Computed values

According to r2SCAN+rVV10, SnSSe (P3m1) has a bulk elastic modulus of 34 GPa.
According to MACE-MPA-0 (machine-learned potential), GeHf2O6 (C222) has a mean atomic volume of 22 A^3/atom.
At the PBE level, Fe2PtPdNi8 (P2/m) (+1% biaxial strain in the (001) plane) shows a calculated energy band gap of 0.0 eV.
According to PBE, KNi4Sn2 (I4/mcm) has a formation energy from the elements of -0.1 eV atom⁻¹.
At the PBEsol level, Fe5Pt3Ni2 (P4/mmm) shows an electronic density of states near the Fermi level (within about 0.2 eV) of 0.742 states/eV per atom, a near-E_F spin polarization of -47.66 % and a highest spin magnetic moment among all atomic sites of 2.782 μB.
According to SevenNet-l3i5 (machine-learned potential), KLaTi2O6 (Amm2) has a mean atomic volume of 12 A^3/atom.
According to PET-OMat-S (machine-learned potential), NbMoN2 (Pmm2) (-1.2% biaxial strain in the (001) plane) has an E(ε) − E(0) of 6.902 meV/atom and a half-trace of the in-plane stress tensor (compression negative) of -8.754 GPa.
According to HSEsol, ordered Na0.8Li0.2Br (I4/mmm) (-0.5% uniaxial strain along [001]) has a calculated energy band gap of 5.1 eV.
At the r2SCAN level, Ir6TaGeSi (P-6) (remark: doubtful: it includes the strain energy of another functional's geometry) shows a formation energy from the elements of -0.2 eV atom⁻¹.
According to PBEsol, LaSc4InN6 (C2/m) has a harmonic mean of the directional hole effective masses of 0.496 mₑ.
At the CHGNet 0.3.0+D3(BJ) (machine-learned potential) level, α-NaBH4 (F-43m) shows an E − E(P42/nmc) of 14.11 meV/atom.
According to optB88-vdW, rhombohedral InSe (+1% uniaxial strain along [0001]) has an E(ε) − E(0) of 0.266 meV/atom and a longitudinal stress in uniaxial tension (+) or compression (−) of 0.269 GPa.
According to PBEsol, In3Al4P3As4 (R3m) has a formation energy from the elements of -0.3 eV atom⁻¹.
At the PBEsol level, B3Sb2As (Imm2) (remark: without LO-TO splitting) shows a highest Γ-point phonon frequency of 671 1/cm.
At the PBEsol level, Pb2ZrTiO6 (Pmm2) (+1.5% biaxial strain in the (010) plane, other dimensions held) shows a ⟨d_NN⟩ of 2.036 Å, a shortest bond length from Pb to its first coordination sphere of 2.467 Å and a longest Pb bond length in the first coordination shell of 2.932 Å.
According to PET-OMAD-S (machine-learned potential), In5AlN6 (Cm) has a mean atomic volume of 15 A^3/atom.
At the r2SCAN level, Sr4V2Fe7O17 (C2) shows a total magnetic moment per atom of 0.3 μ_B/atom.
According to PBEsol, EuGaO3 (C2/m) has an average distance from the Eu site to its 7 nearest neighbors of 2.360 Å.
At the Stillinger-Weber (force field) level, Zn5SSe2Te2 (R3m) shows a min. optical phonon freq. at Γ (imag. as negative) of 42.32 1/cm.
According to PET-MAD-S 1.6 (machine-learned potential), ordered AlP0.5As0.5 (R3m) (+2% biaxial strain in the (0001) plane, other dimensions held) has an E(ε) − E(0) of 9.461 meV/atom and a half-trace of the in-plane stress tensor (compression negative) of 3.359 GPa.
According to r2SCAN, a sheet of GeTe has a calculated minimum direct band gap of 1.038 eV.
At the PBEsol level, AuGaSeTe (P4/mmm) shows a mean atomic volume of 22 A^3/atom.
At the LDA level, FePO4 (Cmcm) (spins ferromagnetic) shows an electronic density of states near the Fermi level (within about 0.4 eV) of 0.361 states/eV per atom, a near-E_F spin polarization of -11.26 % and a highest spin magnetic moment among all atomic sites of 3.676 μB. When FePO4 (Pnma) is measured, the ordered moment is 4.15 μB (for Fe, at 2 K, by neutron diffraction, on a powder).
At the r2SCAN level, zinc-blende GaN shows a mean atomic volume of 11 A^3/atom. In experiments on GaN (P63mc), the volume is 11.52 Å³/atom (diffraction).